DFT results

Task: estimate the BEEF-vdW result for trigonal SrMnWO6 (strontium manganese tungsten oxide) (P312).
Answer: magnetic moment 0.33 μ_B/atom

Q: What does vdW-DF2 give for orthorhombic intermetallic Ti5Zr (Amm2) (in the unit cell of Ti5Nb)?
A: The calculated energy band gap is 0.00 eV.

Q: What does MACE-MPA-0 (machine-learned potential) give for tetragonal intermetallic MoPd8 (I4/mmm) ((001) biaxial strain, ε = -1.5%)?
A: The average volume per atom is 15.2 A^3/atom.

Q: What does r²SCAN+SOC give for monoclinic H4NiO2F2 (C2/m)?
A: The magnetic moment is 0.22 μ_B/atom.

Q: What does HSE06+D3(BJ) give for trigonal Ti3S2Se2Te2 (P3m1) (remark: doubtful: it includes the strain energy of another functional's geometry)?
A: The ΔE_f is -1.21 eV/atom.

Task: estimate the DFT (r2SCAN) result for trigonal intermetallic CuPdAu7 (P312).
Answer: electronic density of states near the Fermi level (within about 0.4 eV) 0.305 states/eV per atom

Task: estimate the hybrid DFT (HSE06) result for Nb3MoAl2C2 (P3m1).
Answer: ΔE_f -0.56 eV/atom

Q: What does LAK give for orthorhombic CdPbAs2 (cadmium lead arsenide) (Amm2) (remark: doubtful: it includes the strain energy of another functional's geometry)?
A: The ΔE_f is -0.03 eV/atom.

Measurements on Co2Ta (Fd-3m) find a volume of 12.59 Å³/atom (diffraction).
Task: estimate the DFT (r2SCAN) result for C14 Co2Ta (P6_3/mmc).
Answer: average volume per atom 12.3 A^3/atom

Task: estimate the vdW-DF3-opt1 result for orthorhombic intermetallic MgRuAl (Amm2).
Answer: ΔE_f -0.29 eV/atom

Task: estimate the WC result for tetragonal intermetallic HfFe2In (P4/mmm).
Answer: calculated energy band gap 0.00 eV

Task: estimate the SCAN+rVV10 result for triclinic C19H15NO6S4 (P-1) (at 0.5 GPa).
Answer: calculated energy band gap 0.84 eV

Task: estimate the hybrid DFT (HSE06) result for orthorhombic intermetallic TaCo (Immm).
Answer: calculated energy band gap 0.00 eV

Task: estimate the hybrid DFT (HSE06) result for CoGaO3 (P63/mmc).
Answer: calculated direct gap E_g,dir 4.160 eV and median energy of optical transitions 7.508 eV

Task: estimate the DFT (LDA) result for trigonal TiHfSe2Te2 (P3m1) (remark: doubtful: it includes the strain energy of another functional's geometry).
Answer: ΔE_f -1.01 eV/atom

Q: What does PBEsol+DMFT give for Sc2RuIr (Fm-3m)?
A: The largest screened d-shell local moment in the paramagnetic phase is 0.066 μ_B, the largest instantaneous d-shell magnetic moment is 1.417 μ_B and the effective mass enhancement is 1.037.

Q: What does RS-DDH give for rhombohedral AuCa2O2Cl (R-3m)?
A: The calculated direct gap E_g,dir is 4.806 eV.

Task: estimate the DFT (PBEsol) result for trigonal VCrC (vanadium chromium carbide) (P-31m).
Answer: average volume per atom 10.1 A^3/atom

When Kr (solid, Fm-3m) at ambient pressure is measured, the band gap is 11.61 eV.
Task: estimate the HISS result for cubic Kr (Fm-3m) (at 4 GPa).
Answer: calculated direct gap E_g,dir 9.630 eV and median energy of optical transitions 14.59 eV

Task: estimate the PET-OMat-S (machine-learned potential) result for rhombohedral RbFeF6 (rubidium iron fluoride) (R-3m) (in the unit cell of RbRuF6).
Answer: elastic constant C11 7.86 GPa, elastic constant C12 17.11 GPa, elastic constant C13 7.84 GPa, elastic constant C33 21.37 GPa and elastic constant C44 4.51 GPa

Task: estimate the HSE03 result for tetragonal Rb4SnPb3Br12 (rubidium tin lead bromide) (I4/m).
Answer: calculated direct gap E_g,dir 2.029 eV

Task: estimate the HSEsol result for TiPt2S3Se3 (P3m1) (+1.6% biaxial strain in the (0001) plane, other dimensions held).
Answer: calculated direct gap E_g,dir 0.965 eV

Task: estimate the rVV10 result for trigonal ZrTi4Te10 (zirconium titanium telluride) (P-3m1).
Answer: elastic constant C33 47.53 GPa, elastic constant C44 15.87 GPa and ν_VRH 0.252

Task: estimate the DFT (r2SCAN) result for orthorhombic intermetallic Nb3Mo2Co (Cmmm).
Answer: magnetic moment 0.19 μ_B/atom

Q: What does PET-MAD-S 1.6 (machine-learned potential) give for rhombohedral Cd5SSeTe3 (R3m)?
A: The elastic constant C44 is 11.60 GPa, the ν_VRH is 0.355, the polycrystalline longitudinal elastic wave velocity v_l is 3.312 km s⁻¹, the polycrystalline transverse sound velocity is 1.571 km s⁻¹ and the elastic-constant Debye temperature T_D is 166.0 K.

Q: What does MACE-MPA-0 (machine-learned potential) give for monoclinic intermetallic IrPd3Ni (Cm) (remark: without LO-TO splitting)?
A: The highest optical phonon frequency at Γ is 195 cm^-1.

Q: What does vdW-DF-C09 give for ZrIr2SiGe (I4mm)?
A: The electronic density of states near the Fermi level (within about 0.4 eV) is 0.367 states/eV per atom.

Task: estimate the PET-OMat-S (machine-learned potential) result for monoclinic SnZnCuAgSe4 (C2) (I-4 configuration).
Answer: average volume per atom 25.5 A^3/atom

Q: What does PET-MAD-S 1.6 (machine-learned potential) give for rhombohedral La2GeCl2 (R-3m) (remark: doubtful: it includes the strain energy of another functional's geometry)?
A: The ΔE_f is -1.97 eV/atom.

In experiments on unstrained ZnS (6H, P63mc), a = 3.821, c = 18.73 Å and the density is 4.099 g/cm³.
Q: What does hybrid DFT (HSE06) give for 6H-ZnS (P6_3mc) ((10-10) biaxial strain, ε = -2%)?
A: The c is 18.42 angstrom, the density is 4.159 g/cm3, the mean NN distance is 2.325 angstrom, the smallest first-neighbour distance of sulfur is 2.323 angstrom, the maximum distance from S to its first-shell neighbors is 2.340 angstrom and the strain component in the direction normal to (10-10) is 1.676 %.

Task: estimate the mTASK result for orthorhombic intermetallic W2CoAg (Pmm2).
Answer: electronic density of states near the Fermi level (within about 0.2 eV) 0.725 states/eV per atom and average v_F 3.575 10⁵ m/s

Q: What does DFT (PBEsol) give for tetragonal intermetallic SrCoMgGa2 (P4/mmm)?
A: The spectral reflectance at 589 nm is 51.25 %, the refractive index at a wavelength of 589 nm is 4.075, the k (589 nm) is 2.771, the refractive index at a wavelength of 193 nm is 0.937 and the k (193 nm) is 1.991.